Formula & Space group & Theory & Mean atomic volume [Å³ per atom] & experiment \\
\hline
ErPt2 & Fd-3m & HSE06+D3 & 17.5 & volume 18.11 Å³/atom (diffraction) \\
stibnite (diantimony trisulfide) & - & PBE0 & 26.2 & volume 24.25 Å³/atom (173 K, diffraction) \\
orthorhombic disilver sulfate & - & AM05 & 14.9 & volume 13.40 Å³/atom (diffraction) \\
rocksalt hafnium(III) nitride & - & vdW-DF3-opt2 & 11.6 & volume 11.53 Å³/atom (diffraction) \\
rocksalt sodium iodide & - & r2SCAN+rVV10, at 300 K with vibrations & 33.9 & volume 33.90 Å³/atom (diffraction) \\
Sm2Ti2O5S2 & I4/mmm & AM05 & 15.0 & volume 15.22 Å³/atom (diffraction) \\
α-silver gallate & - & MS2 & 12.0 & AgGaO2 (Pna21): volume 13.59 Å³/atom (293 K, diffraction) \\
defect chalcopyrite ZnGa2Se4 & I-4 & SCAN & 24.0 & - \\
Ni2B & I4/mcm & r2SCAN meta-GGA & 8.6 & volume 8.82 Å³/atom (diffraction) \\
chalcopyrite CdGeP2 & I-42d & revPBE+D3 & 21.9 & volume 22.15 Å³/atom (diffraction) \\
perovskite barium zirconium trisulfide & - & r2SCAN meta-GGA & 25.2 & - \\
lanthanum orthovanadate & #14 & B3LYP & 14.4 & volume 13.90 Å³/atom (293 K, diffraction) \\
cotunnite-type plumbous bromide & - & revPBE+D3 & 30.2 & volume 30.34 Å³/atom (diffraction) \\
rocksalt zirconium(III) nitride & - & OFR2 & 12.0 & volume 11.99 Å³/atom (diffraction) \\
ScPd & Pm-3m & optB88-vdW & 17.9 & volume 17.69 Å³/atom (diffraction) \\
AuBe5-type ZrNi$_5$ & #216 & vdW-DF3-opt2 & 12.3 & - \\